DFT results

Crystal	Space group	System	Method	Remark	Highest optical phonon frequency at Γ [1/cm]	observed
Ni5 Ta1	P-62m, no. 189	uniaxially strained by -4.5% along [0001]	DFT-HSE06	without LO-TO splitting	337	-
Cu2 Ni1 Sc3	Cmmm, no. 65	-	DFT-r2SCAN	without LO-TO splitting	243	-
O5 Sr1 W1 Zn1	C2/c, no. 15	-	DFT-r2SCAN	without LO-TO splitting	925	-
Al4 Hf1 Ti2	I4/mmm, no. 139	-	PET-MAD-S 1.6 (machine-learned potential)	without LO-TO splitting	417	-
Ba3NiO4	R-3c	+1.2% uniaxial strain along [11-20]	DFT-r2SCAN	without LO-TO splitting	605	-
Cd1 K1 Na1 Se2	I-4m2, no. 119	in the KNaCdTe2 lattice	DFT-PBEsol	without LO-TO splitting	219	-
SrO2	C2/c	-1.5% biaxial strain in the (001) plane	DFT-r2SCAN	without LO-TO splitting	903	unstrained SrO2 (I4/mmm): highest zone-centre phonon 865 cm⁻¹ (powder, Raman)
FePt2Pd	P4/mmm	-	PET-OMat-S (machine-learned potential)	not the ground state; without LO-TO splitting	244	-
ordered Ba0.5Sr0.5TaNSe2	I4mm, no. 107	-	DFT-PBEsol	without LO-TO splitting	952	-
Co4 Fe1 Sc5	P4/mmm, no. 123	-	DFT-PBEsol	without LO-TO splitting	323	-
C2H6Zn	P21/c, no. 14	at a pressure of 2 GPa	PET-OMat-S+D3(BJ) (machine-learned potential)	without LO-TO splitting	3082	-
O4 Sc1 V1	P2/c, no. 13	-	PET-OMat-S (machine-learned potential)	without LO-TO splitting	798	O4 Sc1 V1 (I41/a): highest zone-centre phonon 826.1 cm⁻¹ (powder, Raman)
Ta1 Ti1 W2	Imm2, no. 44	in the TaW2Mo lattice	DFT-r2SCAN	without LO-TO splitting	271	-
Al1 As1 In3 N3	Cm, no. 8	in the In3AlN3P lattice	DFT-r2SCAN	without LO-TO splitting	662	-
ordered MgHf0.5Zr0.5Pt2	P4/mmm, no. 123	-	PET-MAD-S 1.6 (machine-learned potential)	without LO-TO splitting	282	-
ordered Sn0.25Si0.75	P-6m2, no. 187	-	DFT-HSE06	without LO-TO splitting	476	-
As2 Mo1	C2/m, no. 12	+1.6% (001) biaxial strain	DFT-r2SCAN	without LO-TO splitting	287	-
Ca2 O4 Sn1	Pbam, no. 55	at a pressure of 6 GPa	DFT-r2SCAN	without LO-TO splitting	646	-
ordered Cd0.5Hg0.5Se0.25Te0.75	P3m1, no. 156	-	DFT-r2SCAN	without LO-TO splitting	178	-
Pt1 Se1 Te1	C2/m, no. 12	+2.25% shear, axes [010] and [001]	rVV10	without LO-TO splitting	193	-
stannite Cu2CdSnS4	-	at a pressure of 1.5 GPa	DFT-HSE06	without LO-TO splitting	366	-
Fe1 Mg1 Pt2	P4/mmm, no. 123	+1% (001) biaxial strain	DFT-r2SCAN	without LO-TO splitting	304	-
CuAlSi2O6	R32	-	DFT-PBEsol	without LO-TO splitting	841	-
ordered Cd0.6Zn0.4Te	R3m, no. 160	-	DFT-r2SCAN	without LO-TO splitting	185	-